{"formula": "Li2NiH6", "sg": "Fm-3m", "xc": "DFT (r2SCAN)", "density [g/cm³]": 2.02, "energy above competing phases [meV/atom]": 4, "cohesive energy [eV/atom]": 2.68}
{"formula": "K2UTcO6", "sg": "P4/mbm", "xc": "DFT (r2SCAN)", "magnetic moment [μB/atom]": 0.03}
{"formula": "defect wurtzite C2HN3", "xc": "DFT (r2SCAN)", "density [g/cm³]": 3.22, "energy above competing phases [meV/atom]": 336, "cohesive energy [eV/atom]": 5.07}
{"formula": "BeAl2C2", "sg": "Pnma", "xc": "DFT (r2SCAN)", "formation energy [eV/atom]": -0.21}
{"formula": "Ti2Ni5Pt", "sg": "C2/c", "xc": "DFT (r2SCAN)", "density [g/cm³]": 10.03, "energy above competing phases [meV/atom]": 13, "cohesive energy [eV/atom]": 5.34, "states at Fermi level [per eV per atom]": 0.15}
{"formula": "barium diamide (Ba(NH2)2)", "sg": "C2/m", "case": "gap: G0W0, wavelength: 589, thickness: 500", "xc": "r2SCAN with independent particles and G0W0's gap, at 589 nm", "refractive index at 589 nm, if that lies below the direct gap": 1.65, "birefringence at 589 nm, if that lies below the direct gap": 0.094}
{"formula": "Rb2AgSb", "sg": "Cmcm", "xc": "hybrid DFT (HSE06)", "calculated least direct gap [eV]": 1.85}
{"formula": "Co4Mn11O24", "sg": "Cm", "xc": "r2SCAN+U", "formation energy [eV/atom]": -1.80}
{"formula": "CrMnOsGa", "sg": "F-43m", "xc": "DFT (r2SCAN)", "shear modulus [GPa]": 87, "Young's modulus [GPa]": 223}
{"formula": "AgBr", "sg": "P3m1", "xc": "hybrid DFT (HSE06)", "formation energy [eV/atom]": -0.49, "lab value": "AgBr (Fm-3m): formation enthalpy = -99.16 kJ/mol (298 K)"}
{"formula": "thiospinel MgTi2S4", "xc": "DFT (PBE)", "shear modulus [GPa]": 24, "Young's modulus [GPa]": 66}
{"formula": "MnRuPt8", "sg": "P4/m", "xc": "DFT (r2SCAN)", "magnetic moment [μB/atom]": 0.00}
{"formula": "silver chromium diselenide (AgCrSe2)", "sg": "R3m", "xc": "DFT (r2SCAN)", "formation energy [eV/atom]": -0.58}
{"formula": "cesium trichlorovanadate(II) (CsVCl3)", "sg": "P63/mmc", "xc": "r2SCAN+U", "largest atomic moment [μB]": 2.46, "magnetisation [T]": 0.00, "lead of parallel spins over the best other order [meV per magnetic atom]": -106, "lab value": "ordered moment = 1.9 μB (CsNiCl3 type, single crystal, for V, extrapolated to 0 K)"}
{"formula": "RuO(PO4)", "sg": "C2/c", "xc": "DFT (PBE)", "largest atomic moment [μB]": 0.88, "magnetisation [T]": 0.00, "lead of parallel spins over the best other order [meV per magnetic atom]": -60}
{"formula": "calcium tetraboride (CaB4)", "sg": "P4/mbm", "xc": "DFT (PBE)", "formation energy [eV/atom]": -0.40}
{"formula": "manganese(II) chromate (MnCrO4)", "sg": "I41/a", "xc": "r2SCAN+U", "volume [Å³/atom]": 9.4, "lab value": "MnCrO4 (Cmcm): volume = 12.84 Å³/atom (298 K, diffraction)"}
{"formula": "BaFe3Ge5", "sg": "P6/mmm", "xc": "DFT (r2SCAN)", "formation energy [eV/atom]": -0.19}
{"formula": "antimony oxysulfide (Sb2OS2)", "sg": "Pnma", "xc": "r2SCAN+D4", "volume [Å³/atom]": 23.4, "lab value": "Sb2OS2 (P-1): volume = 21.36 Å³/atom (diffraction)"}
{"formula": "Na3Tc2PdAs3", "sg": "Cmme", "xc": "DFT (r2SCAN)", "remark": "the magnetic order is undecided", "largest atomic moment [μB]": 0.50, "magnetisation [T]": 0.00, "size of the spin polarisation at Fermi level [%]": 0.0, "lead of parallel spins over the best other order [meV per magnetic atom]": -1}
{"formula": "Li2CuF6", "sg": "P42/mnm", "xc": "DFT (r2SCAN)", "calculated band gap [eV]": 0.47}
{"formula": "Na2MnO3", "sg": "C2/m", "xc": "r2SCAN+U", "largest atomic moment [μB]": 2.68, "magnetisation [T]": 0.00, "lead of parallel spins over the best other order [meV per magnetic atom]": -10}
{"formula": "Sr2Mn2BiAs3", "sg": "Pmmn", "xc": "DFT (r2SCAN)", "density [g/cm³]": 5.96, "energy above competing phases [meV/atom]": 19, "cohesive energy [eV/atom]": 3.50}
{"formula": "BiSb3S6", "sg": "Pmc21", "xc": "r2SCAN+D4", "density [g/cm³]": 5.11, "energy above competing phases [meV/atom]": 4}
{"formula": "Ba2FeP2", "sg": "Ibam", "xc": "DFT (r2SCAN)", "volume [Å³/atom]": 28.0}
{"formula": "Cs2Ti2BeAs4", "sg": "P42/mcm", "xc": "r2SCAN+rVV10", "bulk modulus [GPa]": 34}
{"formula": "Tl2Cu2SnSe4", "sg": "Ccce", "case": "no spin", "xc": "r2SCAN+rVV10", "formation energy [eV/atom]": -0.35}
{"formula": "NaCuZrSe3", "sg": "Cmcm", "xc": "DFT (PBE)", "magnetic moment [μB/atom]": 0.00}
{"formula": "NaAg2SbS3", "sg": "Cc", "xc": "hybrid DFT (HSE06)", "calculated band gap [eV]": 2.19}
{"formula": "HoCo3B2", "sg": "P6/mmm", "xc": "DFT (r2SCAN)", "formation energy [eV/atom]": -0.44}
{"formula": "beryllium polyphosphate (BeP2O6)", "sg": "P43212", "xc": "r2SCAN+rVV10", "magnetic moment [μB/atom]": 0.00}
{"formula": "barium chloroplatinate (BaPtCl6)", "sg": "P63/m", "xc": "r2SCAN+rVV10", "formation energy [eV/atom]": -1.51, "lab value": "BaPtCl6 (phase not stated): formation enthalpy = -1180 kJ/mol (single crystal, 298 K)"}